Crystal & Space group & System & Method & Calculated band gap [eV] & experiment \\
\hline
NdOSbTa & P4/nmm & - & PBEsol+U & 0.00 & - \\
Ni4N & Pm-3m & -0.8% biaxial strain in the (001) plane & DFT (LDA) & 0.00 & - \\
AlSb & - & under biaxial strain of -1.5% in the (110) plane & DD-PBE0 & 1.47 & unstrained AlSb (sphalerite, F-43m): band gap 1.6 eV (298 K) \\
ordered Sc$_{0.75}$Ga$_{0.25}$N & Pmmm & under biaxial strain of +2.4% in the (010) plane & PBEsol0 & 2.17 & - \\
CoFeRhSi & F$\bar{4}$3m & uniaxial [001] strain of +1% & DFT-HSE06 & 0.00 & - \\
tetragonal CaO$_{4}$W & - & uniaxial [001] strain of +3% & OFR2 & 4.05 & - \\
Al$_{3}$As$_{2}$N & I$\bar{4}$m2 & - & DFT-HSE06 & 0.99 & - \\
CSiSn & Imm2 & - & DFT-HSE06 & 0.00 & - \\
Pb$_{3}$SSe$_{2}$ & C2/m & - & optB86b-vdW & 0.26 & - \\
BGaNP & Pmc2$_{1}$ & uniaxial [100] strain of -3.6% & DFT-HSE06 & 1.16 & - \\
Pb6SSe5 & C2/m & +0.5% biaxial strain in the (100) plane & DFT-HSE06 & 0.76 & - \\
RuTa$_{2}$Zr$_{2}$ & I4/mmm & cell parameters taken from Ta$_{2}$Nb$_{2}$Ru & DFT-HSE06 & 0.00 & - \\
beta-OPb & - & under biaxial strain of +0.5% in the (100) plane & HSE12 & 3.25 & unstrained OPb (Pbcm): band gap 2.7 eV (at an unstated temperature) \\
AgAuBa$_{2}$Sb$_{2}$ & Pc & uniaxial [100] strain of +1% & WC & 0.00 & - \\
SnGeSTe & Cm & - & WC & 0.42 & - \\
Nb$_{2}$S$_{8}$WZr & P3m1 & - & HSE06+D3(BJ) & 0.00 & - \\
GaMnTi & I4mm & - & LDA (VWN) & 0.15 & - \\
Se$_{3}$Y$_{2}$ & R$\bar{3}$c & - & DFT (LDA) & 1.86 & - \\
B$_{2}$Ba$_{3}$O$_{12}$Sn$_{3}$ & P$\bar{6}$2m & - & DFT-HSE06 & 4.30 & - \\
HgLi$_{2}$SeSnTe$_{3}$ & Cm & +2.4% [010] uniaxial strain, lateral dimensions fixed & HLE16 & 0.91 & - \\
NS2O & P-1 & - & M08-SO & 5.56 & - \\
PbSnTe$_{2}$ & Pmmn & - & revM06 & 2.03 & - \\
AuCaP & Amm2 & - & DFT-HSE06 & 0.00 & - \\
NbS$_{4}$W & P2/m & - & DFT-HSE06 & 0.00 & - \\
MgGe2Zn4O7 & R3m & - & HSE03 & 0.90 & - \\
AsGaP$_{4}$Sb$_{4}$ & Imm2 & cell parameters taken from In$_{4}$GaP$_{4}$As & HSE12s & 0.00 & - \\
AuGa$_{2}$La$_{3}$ & P4/mmm & - & DFT-PBEsol & 0.00 & - \\
Pb$_{4}$S$_{4}$SeSn & R$\bar{3}$m & +2% (0001) biaxial strain, out-of-plane dimension fixed & DFT-HSE06 & 0.60 & - \\
CuAl & Amm2 & - & DFT-HSE06 & 0.00 & CuAl (C2/m): band gap 0 eV (metallic, no gap) \\
ordered Zn$_{1.5}$Cd$_{0.5}$OS & C2 & - & GW (G0W0 from HSE06) & 2.60 & - \\
AlCOSc & P6$_{3}$mc & uniaxial [1$\bar{1}$00] strain of +0.8% & DD-RSH-CAM & 2.42 & - \\
TeZr$_{3}$ & Pm$\bar{3}$m & cell parameters taken from Ti$_{3}$Te & DFT-HSE06 & 0.00 & - \\